* AgIn [Pm-3m]: DFT (PBE) lattice constant a 3.518 Å, density 8.495 g/cm³, mean distance to the nearest neighbour 3.046 Å
* WMo [Cmmm], +1.6% uniaxial deformation along [001]: DFT (PBE) lattice constant a 3.161 Å, lattice constant b 4.463 Å, lattice constant c 4.554 Å, density 14.46 g/cm³, mean distance to the nearest neighbour 2.735 Å, shortest distance from Mo to its first shell of neighbours 2.735 Å
* ilmenite-type MnGeO3 [R-3]: DFT (r2SCAN) lattice constant a 5.017 Å, lattice constant c 14.37 Å, density 5.585 g/cm³, mean distance to the nearest neighbour 1.919 Å; vs measured: a = 5.015 Å (ilmenite, high-pressure phase); MnGeO3 (orthopyroxene (enstatite type), Pbca): density 4.777 g/cm³ (X-ray lattice constants)
* SnSiGe2 [R3m], +0.8% isotropic strain within the (0001) plane: DFT-LDA lattice constant a 4.120 Å, lattice constant c 40.04 Å, density 4.945 g/cm³, mean distance to the nearest neighbour 2.465 Å, shortest distance from Ge to its first shell of neighbours 2.376 Å, longest distance from Ge to its first shell of neighbours 2.627 Å
* Hf2NbTi2C5 [Imm2], +2% isotropic strain within the (001) plane: DFT (r2SCAN) lattice constant a 3.238 Å, lattice constant b 4.586 Å, lattice constant c 15.71 Å, density 8.624 g/cm³, mean distance to the nearest neighbour 2.235 Å, shortest distance from C to its first shell of neighbours 2.193 Å
* layered perovskite Sr2MoO4 [I4/mmm], -3% isotropic strain within the (001) plane: DFT (PBEsol) lattice constant a 3.762 Å, lattice constant c 13.11 Å, density 5.999 g/cm³, mean distance to the nearest neighbour 2.114 Å, shortest distance from Mo to its first shell of neighbours 1.881 Å, longest distance from Mo to its first shell of neighbours 2.137 Å; vs measured: unstrained Sr2MoO4 (K2MgF4 type, I4/mmm): a = 3.92, c = 12.84 Å
* BaPbSn2O6 [P4/mmm], -1.6% biaxial strain in the (001) plane: DFT (PBE) lattice constant a 4.093 Å, lattice constant c 8.399 Å, density 8.002 g/cm³, mean distance to the nearest neighbour 2.227 Å, shortest distance from Sn to its first shell of neighbours 2.046 Å, longest distance from Sn to its first shell of neighbours 2.124 Å
* Pb3Hf2TiO9 [P4/mmm]: DFT (PBE) lattice constant a 4.109 Å, lattice constant c 12.22 Å, density 9.420 g/cm³, mean distance to the nearest neighbour 2.186 Å, shortest distance from O to its first shell of neighbours 1.923 Å, longest distance from O to its first shell of neighbours 2.109 Å
* In3PAs2 [P3m1], -1.5% isotropic strain within the (0001) plane: DFT (PBE) lattice constant a 4.246 Å, lattice constant c 10.66 Å, density 5.240 g/cm³, mean distance to the nearest neighbour 2.607 Å, shortest distance from P to its first shell of neighbours 2.577 Å, longest distance from P to its first shell of neighbours 2.591 Å
* W4Se5Te3 [P3m1], +1.5% isotropic strain within the (0001) plane: PBE+D3(BJ) lattice constant a 3.411 Å, lattice constant c 26.12 Å, density 9.547 g/cm³, mean distance to the nearest neighbour 2.596 Å, shortest distance from Se to its first shell of neighbours 2.552 Å, longest distance from Se to its first shell of neighbours 2.562 Å
* B2NP [P3m1]: r²SCAN+D3(BJ) lattice constant a 2.815 Å, lattice constant c 19.26 Å, density 2.510 g/cm³, mean distance to the nearest neighbour 1.692 Å
* PbCdSSe [P-6m2], at 3 GPa: PBE+D3(BJ) lattice constant a 4.658 Å, lattice constant c 12.47 Å, density 6.104 g/cm³, mean distance to the nearest neighbour 2.637 Å, shortest distance from S to its first shell of neighbours 2.580 Å, longest distance from S to its first shell of neighbours 2.692 Å
* rocksalt potassium bromide: DFT (r2SCAN) lattice constant a 6.609 Å, density 2.739 g/cm³, mean distance to the nearest neighbour 3.304 Å; vs measured: a = 6.59 Å (298 K), density 2.75 g/cm³ (rocksalt)
* rutile stannic oxide [P4_2/mnm]: DFT (PBEsol) lattice constant a 4.769 Å, lattice constant c 3.212 Å, density 6.851 g/cm³, mean distance to the nearest neighbour 2.066 Å, shortest distance from Sn to its first shell of neighbours 2.066 Å, longest distance from Sn to its first shell of neighbours 2.070 Å; vs measured: a = 4.74, c = 3.187 Å (powder, room-temperature XRD), density 6.992 g/cm³ (cassiterite, X-ray density)
* hafnium titanate [P2_1], +2% uniaxial deformation along [001]: DFT (r2SCAN) lattice constant a 4.956 Å, lattice constant b 4.994 Å, lattice constant c 5.236 Å, density 7.545 g/cm³, mean distance to the nearest neighbour 1.982 Å, shortest distance from O to its first shell of neighbours 1.870 Å; vs measured: unstrained HfTiO4 (Pbcn): density 7.21 g/cm³
* ErMnCu4Sn [Pnma]: DFT (PBE) lattice constant a 8.223 Å, lattice constant b 5.100 Å, lattice constant c 10.65 Å